Simulation summary

β-gallium oxyhydroxide by optB86b-vdW → ρ_calc 5.30 g/cm3, E_hull (compound itself excluded from the hull) 9 meV atom⁻¹; vs expt.: GaO(OH) (orthorhombic, Pnma): density = 5.23 g/cm³ (298 K)
(N2S3)(HSO4) (space group P-1, No. 2) by r²SCAN+D4 → calculated minimum vertical gap between the valence and conduction bands 1.62 eV
Ca4UO5 (space group R-3m, No. 166) by r²SCAN+U → volume 14 Å³/atom
RbKO (space group R-3m) by r²SCAN+rVV10 → volume 25 Å³/atom
cerium(IV) silicate (space group I41/amd, No. 141) by r²SCAN+U → net spin moment 0.0 Bohr magnetons per atom
simple cubic germanium (space group Pm-3m, No. 221) by DFT-PBE → volume 20 Å³/atom; vs expt.: Ge (Fd-3m): volume = 22.63 Å³/atom (diffraction)
sodium tetrathiotantalate (space group P-421c, No. 114) by r²SCANh → net spin moment 0.0 Bohr magnetons per atom
zinc hexafluorozirconate (space group R-3, No. 148) by DFT-PBE → formation energy -3.2 eV per atom